* Si₄CGe₃ in Amm2, +0.5% uniaxial strain along [010]: LDA density of states within about 0.2 eV of the Fermi energy 0.108 states/eV per atom
* SnSiO₄ in F4̄3m: PBE (remark: doubtful) directionally averaged hole effective mass (harmonic mean) 2.510 m0
* 27R-silicon carbide in R3m, +2% uniaxial strain along [1-100]: EDIP (force field) strain energy per atom 4.835 meV atom⁻¹, uniaxial stress (tension positive) 7.436 GPa
* ZrSe2 in I41/amd: SCAN calculated minimum direct band gap 0.473 eV; vs lab value: ZrSe2 (P-3m1): smallest direct gap = 1.61 eV
* LuYTa₂O₈ in P2: MACE-MPA-0 (machine-learned potential) average volume per atom 12.6 Å³ per atom
* Cs₂PbSe₃ in C2/m, at 1.5 GPa: GLLB-SC directionally averaged hole effective mass (harmonic mean) 0.757 m0
* CoNiAl₂ in Imm2: PBE unit-cell edge length a 4.058 angstrom, b lattice parameter 5.773 angstrom, cell length c 12.19 angstrom, crystallographic density Dx 5.987 g/cc, ⟨dNN⟩ 2.477 angstrom
* ScPbAsBr₂ in P6̄m2: r2SCAN+rVV10 average volume per atom 38.2 Å³ per atom
* Mo₃ReS₅Se₃ in P3m1: LDA density of states within about 0.4 eV of the Fermi energy 0.280 states/eV per atom
* Mn₃AgN in P4̄m2, +1% biaxial strain in the (001) plane: PBEsol net magnetization 0.00 μB/atom
* ZrSe in P63/mmc: revPBE density of states within about 0.2 eV of the Fermi energy 0.375 states/eV per atom, average Fermi velocity 4.159 10⁵ m/s
* Hf₃TiSe₄Te₄, 2D slab: PBEsol+SOC calculated band gap 0.00 eV
* Li3VO4 in Pmn21: PBEsol ΔHf -2.42 eV atom⁻¹
* GaAlN₂ in Cm, +2% biaxial strain in the (100) plane: PBEsol calculated minimum direct band gap 2.646 eV
* ScAlAs2 in P4/mmm: LDA ΔHf -0.81 eV atom⁻¹
* CaZnO₂ in I4₁/amd: PBE+D3(BJ) electron effective mass m* 0.34 m0